Computed values

r²SCAN+rVV10 run on PtTaTe₅ (Cmcm) finished: spin polarization of the current (negative for minority spin) = 0.0 %, root-mean-square band velocity at EF = 7.27 10⁵ m/s, ħω_p (minimum over directions) = 0.92 eV, ρλ figure of merit = 40.2 10⁻¹⁶ Ω m², ρλ figure of merit along the optimum axis = 22.9 10⁻¹⁶ Ω m², highest ρλ among the transport axes = 293.5 10⁻¹⁶ Ω m²
G0W0 from r²SCAN (with r²SCAN's spin-orbit coupling added) run on Zn2Sn2SbP3 (Pmm2) finished: smallest direct bandgap in single-shot GW (G₀W₀) with spin–orbit effects = 0.54 eV, calculated difference between the direct and fundamental band gaps (G0W0+SOC) = 0.13 eV
DFT-r2SCAN run on RbBeNbO4 (P21) finished: calculated band-gap energy = 4.72 eV
phonons alone in r²SCAN, at 300 K run on VMo₂P₃ (P6̄2m) finished: mean free path of conduction electrons at 300 K with the r2SCAN meta-GGA = 6.6 nm
r²SCAN+rVV10 run on MoO₃ (molybdenum trioxide) (P2₁) (remark: without LO-TO splitting) finished: maximum zone-center phonon frequency (no LO-TO splitting) = 1001 cm-1; vs lab value: MoO3 (Pnma): highest zone-centre phonon 996 cm⁻¹ (298 K, b_u Mo-O stretch, infrared)
rev-vdW-DF2 run on AcSbTe (Cmce) finished: volume = 33.7 Å^3/atom
r²SCAN, from the Fermi surface run on Th2NiC2 (I4/mmm) finished: average Drude plasma frequency = 2.41 eV
PBEsol with the coupling to phonons run on LuHfPb (P4/nmm) finished: electronic specific heat coefficient γ = 5.08 mJ/(mol K²)
a calculation of masses (PBEsol's bands fitted to HSE06's, with spin-orbit coupling) run on CsGeIBr₂ (Amm2), carriers: electrons finished: smallest HSE06-calculated vertical energy difference between the electron band and the next band near the CB edge = 0.28 eV
DFT-HSE06 run on Ba₂SrTeO₆ (R3̄) finished: calculated minimum direct band gap = 5.54 eV, D_calc = 6.15 g/cm³, energy relative to the most stable decomposition products = -48 meV per atom
r²SCAN+rVV10 run on IOF3 (P212121) finished: formation energy from the elements = -1.33 eV atom⁻¹
DFT-r2SCAN run on TaFeP (F4̄3m), temperature: 300 finished: largest principal value of the r2SCAN BTE lattice thermal conductivity tensor at 300 K = 38.78 W m⁻¹ K⁻¹, lattice contribution to the thermal conductivity along the least conducting axis at 300 K, calculated by solving the BTE with the r²SCAN functional = 38.78 W m⁻¹ K⁻¹, ratio of largest to smallest principal lattice thermal conductivity at 300 K from the phonon Boltzmann equation at the r²SCAN level = 1.00, isotopically pure average lattice thermal conductivity at 300 K (r2SCAN, BTE) = 38.93 W m⁻¹ K⁻¹, ⟨Γ/ω⟩ (phonon BTE, r2SCAN, 300 K) = 0.3 %, wave-like tunneling fraction of the lattice thermal conductivity at 300 K from the Boltzmann transport equation with r2SCAN = 0.0 %
DFT-r2SCAN run on Sr₂CaCd₃Sb₄ (I4̄2d) finished: magnetic moment = 0.00 μB per atom
DFT-r2SCAN run on Na₃TaO₄ (sodium orthotantalate) (P2/c) finished: total (electronic + ionic) dielectric constant = 13.0
DFT-PBEsol run on LiMoSi (P4/nmm) finished: formation energy from the elements = -0.09 eV atom⁻¹
r²SCAN+rVV10 run on NaAcBi₂Te (P4/nmm) finished: formation energy from the elements = -1.02 eV atom⁻¹
an optimally tuned hybrid (PBE-based, with a spin-orbit correction) run on KNa(IO₃)₂ (R3) finished: calculated lowest direct band gap minus fundamental band gap from the optimally tuned hybrid = 0.05 eV
r²SCAN+rVV10 run on BeBrCl (Pmm2) finished: total (electronic + ionic) dielectric constant = 4.9
r²SCAN+rVV10 run on Ba₄H₄ICl₃ (P4mm) finished: max. k_t² = 4.0 %, maximum longitudinal piezoelectric strain coefficient = 13.9 pC/N, e33,max = 0.34 C/m², max. clamped-film piezoelectric constant e31,f = 0.18 C/m², largest g33 over all crystal orientations = 160.2 mV m/N, maximum energy harvesting figure of merit e31,f²/ε = 0.4 GPa
DFT-r2SCAN run on Th₂RhIrSi₂ (P6̄m2) finished: formation energy from the elements = -1.05 eV atom⁻¹
DFT-HSE06 run on TiGeO₄ (I4₁md) finished: calculated minimum direct band gap = 3.16 eV
DFT-r2SCAN run on TeO₂ (tellurium dioxide) (P3₂21) finished: volume = 15.8 Å^3/atom; vs lab value: TeO2 (P41212): volume 14.66 Å³/atom (diffraction)
r²SCAN+rVV10 run on Li₂SnF₆ (lithium hexafluorostannate) (P3̄1m) finished: lowest optical phonon frequency = 177 cm-1, lowest polar transverse optical phonon frequency ωTO = 187 cm-1, Reststrahlen band width (Re ε < 0) within 30–330 cm⁻¹ = 18 cm-1
DFT-r2SCAN run on TcOsB2 (P-6m2) finished: formation energy from the elements = -0.31 eV atom⁻¹